Within r2SCAN, dicopper telluride (Cu₂Te) (space group #12) is found to have a density of 7.14 g/cm³, an energy above competing phases of 12 meV/atom, a cohesive energy of 3.42 eV/atom and a states at Fermi level of 0.23 per eV per atom. Measurements on Cu2Te (hexagonal, P6/mmm) find a density of 7.27 g/cm³. Measurements on Cu2Te (phase not stated) find a cohesive energy of 3.18 eV per atom (heats of formation). Within r2SCAN, Ru22H3 (space group P21/m) is found to have a formation energy of 0.1 eV/atom. Within OFR2, NiBi₂ (space group #194) is found to have a formation energy of 0.1 eV/atom. A Hᵢ center in GaAl₆Sb₇ (space group #173) was studied in r2SCAN+rVV10, against HSE06's band edges, where its defect's donor level, below the conduction-band bottom equals 1.10 eV, its defect's acceptor level, above the valence-band top equals 0.39 eV, its defect's deepest level, from the nearer band edge equals 0.39 eV and its formation energy of interstitial H⁺ at the valence-band top equals 1.56 eV. Within HSE06, Rb2GeO3 (space group Cmc21) (no spin) is found to have a volume of 20 Å³/atom. When Rb2GeO3 (P21/c) is measured, the volume is 19.72 Å³/atom (diffraction). Within r2SCAN, PdPt₃Pb₄ (space group #164) is found to have a density of 14.20 g/cm³, an energy above competing phases of -1 meV/atom, a cohesive energy of 4.36 eV/atom and a states at Fermi level of 0.46 per eV per atom. Within r2SCAN, a (100) slab of Ca₅Ag₂Sn₄ (space group #55) is found to have a surface energy of 0.7 J/m2. Within r2SCAN, a neutral V_{Ho} center in Ho₆Ir₅ (space group #71) (remark: 4f moments left out) is found to have a change of the net moment by a vacancy of 0.00 μB. Within r2SCAN+D4, AlTe₂ (space group #186) is found to have a density of 5.41 g/cm³, an energy above competing phases of 168 meV/atom and a states at Fermi level of 0.52 per eV per atom. CsSc₁₆Hf₁₂B₆S₂₄ (space group #187) was studied in r2SCAN+rVV10, where its volume equals 17 Å³/atom. Within HSE06, Cs₃B₁₁CH₂ (space group #107) is found to have a theoretical least direct gap of 0.52 eV. Within r2SCAN, Pb₃ZrTi₂O₉ (space group #25) is found to have a density of 7.76 g/cm³, an energy above competing phases of 22 meV/atom and a cohesive energy of 5.84 eV/atom. CuHgZnAlTe₄ (space group #7) was studied in HSE06 with spin-orbit coupling, where its theoretical band gap equals 1.3 eV. A (001) slab of In₃Te₂Se₂ (space group #12) was studied in r2SCAN+rVV10, where its surface energy equals 0.3 J/m2. Rb₂NaLiYb₄I₁₂ (space group #12) was studied in r2SCAN+rVV10, where its shear modulus equals 7 GPa and its Young's modulus equals 17 GPa. Within r2SCAN+rVV10, tantalum disulphide (TaS₂) (space group #188) is found to have an exfoliation energy of 18.3 meV/Å². A (110) slab of Mg₂Hf₃Se₈ (space group #198) was studied in r2SCAN+rVV10, where its surface energy equals 0.6 J/m2. TiSeS (space group #186) was studied in r2SCAN+rVV10, where its density equals 4.27 g/cm³ and its cohesive energy equals 4.83 eV/atom. Within the study of a defect (r2SCAN+rVV10, against HSE06's band edges, with one trapped carrier's self-interaction removed), Y on Sr's site in SrPbF4 (space group P4/mmm) is found to have a defect's formation energy in mid-gap, under the growth that favours it of -0.20 eV. Bi₂B₃Br₃ (space group #1) (no spin) was studied in r2SCAN+rVV10, where its formation energy equals -0.4 eV/atom. A (100) slab of BaSr₃Ge₂ (space group #11) was studied in r2SCAN (remark: on (100), N next to Ba and Sr, H to Ba, Ge and Sr), where its barrier to splitting adsorbed NH3 in r2SCAN equals 0.53 eV and its transition-state energy for splitting NH3 in r2SCAN equals -0.14 eV. Within r2SCAN, Zr₇CuC₆ (space group #148) is found to have a net magnetic moment of 0.0 μB/atom. Within r2SCAN+rVV10, PrSiC₆ (space group #191) (remark: 4f levels left out) is found to have a theoretical band gap of 0.0 eV. Within r2SCAN, TlBaF₅ (space group #148) is found to have a density of 6.51 g/cm³, an energy above competing phases of 33 meV/atom and a cohesive energy of 4.18 eV/atom. Within r2SCAN, Ti₈Ir₄PtAu₃Zn₂ (space group #38) is found to have a shear modulus of 63 GPa and a Young's modulus of 169 GPa. CsAgTe (space group #51) was studied in the study of doping limits (r2SCAN, against HSE06's band edges), where its p-type doping limit above the valence-band top equals 0.25 eV, its n-type doping limit below the conduction-band bottom equals 0.64 eV and its lower doping limit equals 0.25 eV. CaBi4O9 (space group P-3) was studied in r2SCAN+rVV10, where its shear modulus equals 17 GPa and its Young's modulus equals 47 GPa. RbCrTiO₄ (space group #11) was studied in r2SCAN, where its shear modulus equals 39 GPa and its Young's modulus equals 102 GPa. Within r2SCAN, Ti₃W₄C₇ (space group #146) is found to have a shear modulus of 215 GPa and a Young's modulus of 530 GPa. Mg₁₅ZnS₁₆ (space group #111) was studied in r2SCAN, where its shear modulus equals 22 GPa and its Young's modulus equals 58 GPa. Within an optimally tuned hybrid with spin-orbit coupling, NaCa₃AlAs₂Se₂ (space group #14) is found to have a theoretical band gap of 2.6 eV. A (001) slab of ScZr₂Ni₂ (space group #12) (no spin) was studied in r2SCAN, where its surface energy equals 1.6 J/m2.